DFT results

[r²SCAN] cubic ThIrBi (F-43m): energy of the ZrBeSi-type phase relative to this phase = 302 meV per atom
[r²SCAN] orthorhombic HfZr2Rh3 (Immm): mean atomic volume = 17.9 Å³ per atom
[r²SCAN+rVV10] trigonal CaCd2As2 (P-3m1): formation energy = -0.74 eV per atom
[the RPA on the volume (on r²SCAN's orbitals)] Zr2Cu7 (C2/m): equilibrium volume V0 within the random phase approximation (RPA) = 13.92 Å³ per atom
[HSE06] tetragonal Na3BeH5 (I4/mcm): theoretical band gap = 4.95 eV
[HSE06] orthorhombic Sr3InP3 (Pnma): theoretical band gap = 1.47 eV
[r²SCAN+rVV10] CoC4H2O4·3H2O (P-1): shear modulus of elasticity = 14 GPa, Young's modulus = 38 GPa
[r²SCAN] orthorhombic BiSc6S4(130) surface (Cmcm): work function φ = 3.10 eV
[the RPA on the bulk modulus (on r²SCAN's orbitals)] tetragonal LaNb2Os2 (I4/mmm): RPA bulk modulus = 169 GPa
[a search for hops corrected in HSE06 (with a learned potential, which alone relaxed some or all structures)] antifluorite Rb2O (Fm-3m), ion: Rb, by: vacancy, directions: 1: activation energy for rubidium migration by the vacancy mechanism along the most favourable path, calculated with HSE06 = 0.20 eV
[r²SCAN] trigonal Co4H (P-3m1): largest atomic magnetic moment = 1.95 μ_B, saturation magnetisation μ_0M_s = 1.79 T, magnitude of the spin polarization at the Fermi level = 65 %, lowest energy among non-FM spin configurations, referenced to FM = 115.3 meV per magnetic atom
[r²SCAN] monoclinic KBiW2O8(010) surface (C2/c): VBM depth below vacuum = 5.33 eV
[the RPA on formation and cohesion (on r²SCAN's orbitals)] cubic Mg2Ni6B (Fm-3m): E_coh (RPA) = 3.99 eV per atom, formation energy in the random phase approximation = -0.23 eV per atom
[r²SCAN] MgFeIr (P4mm): theoretical band gap = 0.00 eV
[r²SCAN+rVV10] triclinic NaYCl4 (P-1): theoretical band gap = 4.92 eV
[HSE06] orthorhombic Cu2VO5 (Pnnm): theoretical band gap = 1.96 eV
[HSE06] beta-KBiS2: theoretical band gap = 2.11 eV [measured: optical gap 1.55 eV (at room temperature, by diffuse reflectance, on a powder)]
[diffusion Monte Carlo on cohesion (with LDA's fixed nodes, against r²SCAN)] tetragonal Rb3Ca2Cl7 (I4/mmm): diffusion Monte Carlo correction to the cohesive energy = 0.04 eV per atom
[r²SCAN] GdNi7O12 (Im-3) (remark: the magnetic order is undecided): net magnetic moment μ = 0.00 μB/atom
[r²SCAN] orthorhombic TiPtSi (Pnma): net magnetic moment μ = 0.00 μB/atom
[r²SCAN+rVV10] monoclinic Te3Se(111) surface (C2/m): surface formation energy = 0.24 J/m^2
[r²SCAN] Ba4Zr3O10 (I4/mmm): density ρ = 6.10 g/cm3, E_compound − E_competing phases = 0 meV per atom, E_coh = 6.66 eV per atom
[r²SCAN+DMFT at 300 K with a fixed double counting and no 4f levels on trivalent Ce] orthorhombic CeCrB4 (Pbam), double counting: fixed, bands: r2scan, kelvin: 300: magnetic-ion share of the DMFT DOS at the gap edge where that share is smaller (0 if gapless or if a wide band sets the gap) = 0.00 %
[r²SCAN] scheelite-type YVO4 (I41/a): bulk modulus B0 = 155 GPa [measured: bulk modulus 138 GPa (powder, high-pressure XRD)]
[r²SCAN] orthorhombic Ba4P2O(111) surface (Cmce): surface formation energy = 0.51 J/m^2
[HSE06] tetragonal ZnInGaS4 (I-4): theoretical band gap = 3.05 eV
[r²SCAN+rVV10] LiVTe2 (C2/m): mean atomic volume = 23.0 Å³ per atom
[r²SCAN] tetragonal Ta2Be(310) surface (I4/mcm): surface formation energy = 2.95 J/m^2
[r²SCAN] monoclinic YZr4N4 (C2/m): formation energy = -1.73 eV per atom
[r²SCAN] cubic Y12Ni6Pb(100) surface (Im-3): work function φ = 3.11 eV
[PBEsol+DMFT at 600 K, paramagnetic] orthorhombic perovskite FeTiO3: maximum DMFT instantaneous local moment √⟨m_z²⟩ = 3.88 μ_B, largest long-lived local moment along one axis in paramagnetic DMFT = 3.85 μ_B
[r²SCAN] K3HP2O6F2 (Cc): mean atomic volume = 14.0 Å³ per atom